* ordered Hg0.5Zn0.5S0.5Se0.5 (R3m): DFT (r2SCAN) frequency of the lowest Γ-point optical mode (negative values denote imaginary frequencies) 29.42 cm^-1
* α-aluminium sulphide (P61), +1% (0001) biaxial strain: HSE06@PBE calculated band gap 4.12 eV; vs observed: unstrained Al2S3 (P61): band gap = 4.1 eV
* InGa3Al2N6 (Pm): SevenNet-l3i5 (machine-learned potential) volume 12.0 Å³ per atom
* NaVP2S7 (C2): DFT (PBEsol) total magnetic moment per atom 0.18 μB per atom
* ordered InP0.625As0.25Sb0.125 (R3m): PET-OMat-S (machine-learned potential) formation energy per atom -0.19 eV per atom
* hexagonal close-packed platinum: DFT (LDA) volume 14.9 Å³ per atom; vs observed: Pt (Fm-3m): volume = 15.09 Å³/atom (diffraction)
* wurtzite gallium(III) phosphide (P63mc), +4.5% (11-20) biaxial strain: GW (G0W0@PBE) calculated lowest direct bandgap 1.596 eV; vs observed: GaP (P63mc): band gap = 2.19 eV (nanostructure, film, 10 K, photoluminescence excitation)
* HfZrO4 (I41/a): r2SCAN+rVV10 (remark: doubtful: it includes the strain energy of another functional's geometry) energy relative to the P21 phase 32.56 meV per atom